First-principles data

compound & space group & system & theory & remark & result & experimental value \\
\hline
RbScS2 & R-3m, #166 & - & HSE06 & - & net magnetization 0.0 μ_B/atom & - \\
Tl2MnPdF6 & P4/mmm & - & HSE06 & - & calculated band-gap energy 2.8 eV & - \\
SrRhF7 & P-1, #2 & - & r2SCAN & - & site magnetic moment (max.) 0.97 μB; J_s 0.00 T; magnetic energy difference ΔE = E_other − E_FM (lowest-energy other order) -2 meV per magnetic atom & - \\
RuReBr2Cl4 & C2/m, #12 & - & r2SCAN & - & mass density 4.51 g/cm3; E_hull (compound itself excluded from the hull) 62 meV/atom; atomisation energy per atom 3.36 eV per atom & - \\
SrTi2O5 & Pmmn, #59 & - & HSE06 & - & calculated direct band gap 4.87 eV & - \\
Cr3RhN & Pm-3m, #221 & - & LDA & - & mass density 8.69 g/cm3; D(E_F) 1.45 per eV per atom & - \\
Mn3AlO6 & Pna21, #33 & - & r2SCAN & - & site magnetic moment (max.) 3.35 μB; J_s 1.35 T; magnitude of the spin polarization at the Fermi level 100 %; magnetic energy difference ΔE = E_other − E_FM (lowest-energy other order) 12.2 meV per magnetic atom & - \\
Cd2P3I & C2/c, #15 & - & HSE06 & - & calculated band-gap energy 1.8 eV & band gap = 1.74 eV (powder) \\
ordered Rb0.5Na0.5InTe2 & P4/nbm, #125 & - & HSE06 & - & calculated band-gap energy 1.5 eV & - \\
Ti2CN & I41/amd, #141 & - & r2SCAN & - & K_0 281 GPa & - \\
AgAuGa2O4 & R-3m, #166 & - & HSE06 & - & calculated band-gap energy 0.8 eV & - \\
rock-salt SnSe & Fm-3m & - & HSE06 with spin-orbit coupling & - & ΔE_g (smallest vertical gap minus band gap, HSE06 with SOC) 0.00 eV; decrease in the HSE06 bandgap on including SOC -0.21 eV & - \\
cerium tantalate (CeTaO4) & P2/c, #13 & - & PBE & - & ΔH_f -3.2 eV per atom & - \\
C5H2N3Cl & P1 & - & r2SCAN+D4 & - & ΔH_f 0.3 eV per atom & - \\
LaRu3Si2 & P6/mmm, #191 & - & r2SCAN & - & mass density 8.27 g/cm3; E_hull (compound itself excluded from the hull) 94 meV/atom; atomisation energy per atom 6.05 eV per atom; D(E_F) 0.26 per eV per atom & - \\
Lu2MgPtO6 & P21/c & - & HSE06 & - & calculated band-gap energy 4.0 eV & - \\
Ho2SeS2 & C2, #5 & - & r2SCAN & - & cell volume per atom 26 Å3/atom & - \\
V4MnRu4Sn & R-3m & - & r2SCAN & - & shear elastic modulus 82 GPa; Young's modulus of elasticity 211 GPa & - \\
Sm2Lu2BiSb & I4mm, #107 & - & r2SCAN & 4f moments left out; the magnetic order is undecided & site magnetic moment (max.) 0.22 μB; J_s 0.07 T; magnitude of the spin polarization at the Fermi level 11 %; magnetic energy difference ΔE = E_other − E_FM (lowest-energy other order) 1 meV per magnetic atom & - \\
ThNi2Al3 & P6/mmm, #191 & - & r2SCAN & - & ΔH_f -0.7 eV per atom & - \\
TiPdSn & P-62m, #189 & - & r2SCAN & - & ΔH_f -0.5 eV per atom & - \\
ThCr2Si2-type BaCu2S2 & - & - & r2SCAN & - & mass density 5.71 g/cm3; E_hull (compound itself excluded from the hull) 12 meV/atom; atomisation energy per atom 4.26 eV per atom & - \\
alpha-FeSO4 & Cmcm & element: Fe & r2SCAN+U+V (U and V by linear response) & - & r2SCAN+U+V max. site moment 3.49 μB & - \\
NbNiIr & Imm2, #44 & - & r2SCAN & - & cell volume per atom 14 Å3/atom & - \\